Simulation summary

When unstrained InN (P63mc) is measured, the band gap is 0.7 eV (photoluminescence). RPBE predicts that rock salt InN in Fm-3m (+1.6% biaxial strain in the (001) plane) has a calculated band gap of 0.00 eV.
PBE gives WNb2C3 in P-3m1 (at 7.5 GPa) a calculated band gap of 0.00 eV.
HSE06 gives Sn2GeSiO8 in P2/m (-2% biaxial strain in the (001) plane) a calculated band gap of 3.60 eV.
PBE+D3(BJ) gives monoclinic ordered Sb2Te0.75Se2.25 in Pm (-1% uniaxial strain along [010]) a calculated band gap of 0.54 eV.
In the lab, TaScBa2O6 (Fm-3m) shows a band gap of 4.66 eV (powder, diffuse reflectance). PBE gives tetragonal TaScBa2O6 in P4/mmm a calculated band gap of 1.12 eV.
Experiment gives unstrained MnZnTe2 (alloy, F-43m) an optical gap of 2.0 eV (UV-vis-NIR absorption edge). LDA predicts that orthorhombic MnZnTe2 in Pmmm (+1.5% biaxial strain in the (010) plane) has a calculated band gap of 0.00 eV.
In the lab, SiO2 (quartz, P3121) at ambient pressure shows a band gap of 9.3 eV (single crystal, 298 K, indirect). GW (G0W0 from PBE) gives α-quartz SiO2 in P3_221 (at 16 GPa) a calculated band gap of 9.65 eV.
rev-vdW-DF2 gives tetragonal Ti5Ni4Pt in P4/mmm (on the lattice of PtNi4Al5) a calculated band gap of 0.00 eV.
PBE gives monoclinic Cu2AgCo in C2/m (+3% biaxial strain in the (001) plane) a calculated band gap of 0.00 eV.
Experiment gives Cr2CdS4 (spinel, Fd-3m) an optical gap of 1.6 eV (300 K, approximate). HSE06 predicts that spinel Cr2CdS4 (spins ferromagnetic) has a calculated band gap of 1.82 eV.
Experiment gives PbPSe3 (P21/c) a band gap of 1.88 eV (monoclinic, indirect). PBEsol predicts that PbPSe3 in P21/c (remark: doubtful: the k-points may have missed a band edge, or a crossing of bands) has a calculated band gap of 1.58 eV.
PBE0@PBE predicts that rhombohedral Na2HCl in R-3m (-1.6% biaxial strain in the (0001) plane) has a calculated band gap of 5.88 eV.